Calculated properties

r2SCAN gives NaCN phase III a unit-cell parameter a of 3.604 Å, a lattice constant b of 5.397 Å, a c-axis length of 4.851 Å, a ρ of 1.725 g/cc, a mean nearest-neighbor separation of 1.604 Å and an average bond length from Na to its 8 closest atoms of 2.673 Å. Experimentally, NaCN (Pmmn) has a = 3.63 Å (neutron diffraction, on the paper's own axes). Experimentally, NaCN (Fm-3m) has a density of 1.6 g/cm³ (298 K). r2SCAN predicts that Mg$_{2}$Cd$_{3}$S$_{4}$Se (Imm2) (+1.5% equibiaxial strain in (001)) has a unit-cell parameter a of 4.200 Å, a lattice constant b of 4.208 Å, a c-axis length of 28.41 Å, a ρ of 3.923 g/cc, a mean nearest-neighbor separation of 2.512 Å and a shortest Se nearest-neighbour distance of 2.563 Å. r2SCAN gives SrRuO$_{3}$ (I4/mcm) (uniaxial strain ∥ [001]: -1%) a unit-cell parameter a of 5.532 Å, a c-axis length of 7.897 Å, a ρ of 6.505 g/cc, a mean nearest-neighbor separation of 2.094 Å, a shortest O nearest-neighbour distance of 1.974 Å and a longest center-to-vertex distance in the O coordination polyhedron of 1.984 Å. Experimentally, unstrained SrRuO3 (orthorhombic, Pnma) has a density of 6.484 g/cm³. HSE06 gives chalcopyrite CuGaS2 (I-42d) a unit-cell parameter a of 5.365 Å, a c-axis length of 10.53 Å, a ρ of 4.324 g/cc, a mean nearest-neighbor separation of 2.301 Å, a shortest Ga nearest-neighbour distance of 2.293 Å and a longest center-to-vertex distance in the Ga coordination polyhedron of 2.293 Å. In experiments on it, a = 5.36, c = 10.49 Å (tetragonal) and the density is 4.35 g/cm³ (chalcopyrite). PBEsol gives PbO2 (Pnnm) a unit-cell parameter a of 4.984 Å, a lattice constant b of 5.008 Å, a c-axis length of 3.410 Å, a ρ of 9.334 g/cc, a mean nearest-neighbor separation of 2.174 Å and a d$_{min}$(Pb–any atom) of 2.174 Å. Experiment gives PbO2 (phase not stated) a density of 9375 kg/m³ (tetragonal). r2SCAN predicts that Ba$_{4}$PBiO (I4mm) has a unit-cell parameter a of 5.178 Å, a c-axis length of 18.38 Å, a ρ of 5.427 g/cc and a mean nearest-neighbor separation of 2.904 Å. r2SCAN gives SnGeO$_{4}$ (Cmmm) (+3% equibiaxial strain in (001)) a unit-cell parameter a of 6.630 Å, a lattice constant b of 6.747 Å, a c-axis length of 2.995 Å, a ρ of 6.329 g/cc, a mean nearest-neighbor separation of 1.953 Å and a shortest Ge nearest-neighbour distance of 1.935 Å. r2SCAN predicts that BaZn$_{2}$AlSn (I4mm) has a unit-cell parameter a of 4.634 Å, a c-axis length of 11.23 Å, a ρ of 5.698 g/cc and a mean nearest-neighbor separation of 2.845 Å. HSE06 predicts that Cd4SSe3 (Pmn21) (at 6 GPa) has a unit-cell parameter a of 8.338 Å, a lattice constant b of 7.218 Å, a c-axis length of 6.804 Å, a ρ of 5.829 g/cc, a mean nearest-neighbor separation of 2.513 Å and a shortest Cd nearest-neighbour distance of 2.475 Å. r2SCAN predicts that CaFe2O4-type SrIn$_{2}$O$_{4}$ (-3% equibiaxial strain in (010)) has a unit-cell parameter a of 9.554 Å, a lattice constant b of 3.348 Å, a c-axis length of 11.19 Å, a ρ of 7.073 g/cc, a mean nearest-neighbor separation of 2.185 Å and a shortest In nearest-neighbour distance of 2.098 Å. As measured, SrIn2O4 (Pnma) has a = 9.809, b = 3.265, c = 11.449 Å (diffraction, on the paper's own axes). HSE06 gives Ga$_{2}$BN$_{2}$As (Imm2) a unit-cell parameter a of 3.262 Å, a lattice constant b of 9.359 Å, a c-axis length of 4.761 Å, a ρ of 5.785 g/cc, a mean nearest-neighbor separation of 1.803 Å and an average bond length from As to its 2 closest atoms of 2.064 Å. HSE06 predicts that CdZnIn$_{4}$O$_{8}$ (R3m) has a unit-cell parameter a of 6.447 Å, a c-axis length of 15.44 Å, a ρ of 6.855 g/cc, a mean nearest-neighbor separation of 2.115 Å, a shortest In nearest-neighbour distance of 2.095 Å and a longest center-to-vertex distance in the In coordination polyhedron of 2.216 Å.